Crystal, Symmetry, Case, Method, Result, experimental value
Cu2O, No. 224, at 8 GPa, rigid-ion Morse (force field), mean atomic volume 12 Å^3/atom, Cu2O (Pn-3m) at ambient pressure: volume = 12.96 Å³/atom (diffraction)
CuV5, No. 65, -, optB88-vdW, DOS within ~0.2 eV of E_F 1.078 states/eV per atom, -
Zn6Cu2Ag2LuLa, No. 44, -, DFT (r2SCAN), DOS within ~0.4 eV of E_F 0.446 states/eV per atom, -
GaIn4As3Bi2, No. 160, -, DFT-PBEsol, E_form -0.1 eV atom⁻¹, -
AlBN2, No. 8, at 3 GPa, HSE12, theoretical bandgap 4.6 eV, -
AgAuSc2, No. 123, -, MACE-MPA-0 (machine-learned potential), G_H 36.57 GPa; Young's modulus E in the Hill approximation 94.86 GPa; c11 115.0 GPa; c12 61.04 GPa; c13 60.14 GPa; c33 108.4 GPa, -
GaAl2N3, Imm2, -, DFT-PBEsol, lowest ω_opt(Γ) (< 0 if imaginary) 211.2 cm⁻¹; mean κ_lat (T = 300 K) 105.7 W m-1 K-1; average lattice thermal conductivity of the isotopically pure crystal at room temperature 110.7 W m-1 K-1, -
Sn2ZrSe6, No. 148, -, rVV10, lowest ω_opt(Γ) (< 0 if imaginary) -26.35 cm⁻¹, -